ordered Sc₀.₅In₀.₂₅Al₀.₂₅N [#8]
functional: LDA
hole conductivity effective mass (directional harmonic mean): 0.469 m_e

ordered In₀.₂₅Ga₀.₇₅As₀.₅Sb₀.₅ [#156], (0001) biaxial strain, ε∥ = +2.4%, ε⊥ = 0
functional: HSEsol
theoretical E_gap: 0.0 eV

Hf₂ZrO₆ [#164], P = 10 GPa
functional: r²SCAN
volume change: -3.377 %

wurtzite cadmium telluride
functional: PBE
theoretical minimum direct band gap: 0.559 eV
experiment: CdTe (P63mc): band gap = 1.47 eV (film, UV-Vis absorption)